GGA-PBE run on YMn6Al6 [Immm] finished: cell parameter a = 5.118 angstrom, b-axis length = 8.518 angstrom, c = 8.686 angstrom
GGA-PBEsol run on W2MoGe2Si4 [Cm], -3% uniaxial strain along [010] finished: cell parameter a = 8.609 angstrom, b-axis length = 3.135 angstrom, c = 9.805 angstrom, calculated density = 9.782 g/cc, average nearest-neighbor distance = 2.589 angstrom, minimum first-shell distance around Ge = 2.627 angstrom
r²SCAN run on PbGeSiO6 [P2] finished: cell parameter a = 5.410 angstrom, b-axis length = 6.008 angstrom, c = 5.516 angstrom, calculated density = 4.246 g/cc, average nearest-neighbor distance = 1.702 angstrom, β angle of the conventional unit cell = 118.2 °
PBE+D3(BJ) run on WMoTe4 [Pm], +3% biaxial strain in the (001) plane finished: cell parameter a = 6.486 angstrom, b-axis length = 3.580 angstrom, c = 12.98 angstrom, calculated density = 8.723 g/cc, average nearest-neighbor distance = 2.739 angstrom, minimum first-shell distance around Te = 2.691 angstrom
GGA-PBE run on Ho5Ni2In4 [Pbam] finished: cell parameter a = 7.964 angstrom, b-axis length = 17.82 angstrom, c = 3.594 angstrom; vs experiment: a = 7.886 Å (300 K, neutron powder diffraction, on the paper's own axes)
GGA-PBEsol run on AgBiCr2O8 [I-4] finished: cell parameter a = 5.044 angstrom, c = 11.54 angstrom, calculated density = 6.212 g/cc, average nearest-neighbor distance = 1.792 angstrom, minimum first-shell distance around Ag = 2.458 angstrom, distance from silver to the furthest atom in its first coordination sphere = 2.466 angstrom; vs experiment: a = 5.106, c = 11.909 Å (diffraction)
r²SCAN run on δ-MoN [P63mc] finished: cell parameter a = 5.749 angstrom, c = 5.640 angstrom, calculated density = 9.049 g/cc, average nearest-neighbor distance = 2.143 angstrom; vs experiment: a = 5.725, c = 5.608 Å (hexagonal, N superlattice); MoN (phase not stated): density 9180 kg/m³
GGA-PBE run on Er11Fe4P6 [C2/m] finished: cell parameter a = 17.07 angstrom, b-axis length = 3.947 angstrom, c = 13.01 angstrom, β angle of the conventional unit cell = 104.6 °
GGA-PBEsol run on W3Mo [R-3m] finished: cell parameter a = 8.911 angstrom, c = 2.729 angstrom, calculated density = 17.19 g/cc, average nearest-neighbor distance = 2.728 angstrom
GGA-PBE run on NdFe2Al10 [Cmcm] finished: cell parameter a = 8.979 angstrom, b-axis length = 10.18 angstrom, c = 9.043 angstrom; vs experiment: a = 9.015 Å (orthorhombic YbFe2Al10 type, 300 K, neutron powder diffraction, on the paper's own axes)
GGA-PBE run on hcp Ru [P63/mmc] finished: cell parameter a = 2.722 angstrom, c = 4.290 angstrom, calculated density = 12.20 g/cc, average nearest-neighbor distance = 2.659 angstrom, minimum first-shell distance around Ru = 2.659 angstrom, distance from ruthenium to the furthest atom in its first coordination sphere = 2.722 angstrom; vs experiment: a = 2.71 Å (hcp), density 12.41 g/cm³ (hcp, 298 K)
r²SCAN run on HfZr2N3 [Cm] finished: cell parameter a = 12.23 angstrom, b-axis length = 3.172 angstrom, c = 7.754 angstrom, calculated density = 9.365 g/cc, average nearest-neighbor distance = 2.272 angstrom, β angle of the conventional unit cell = 108.2 °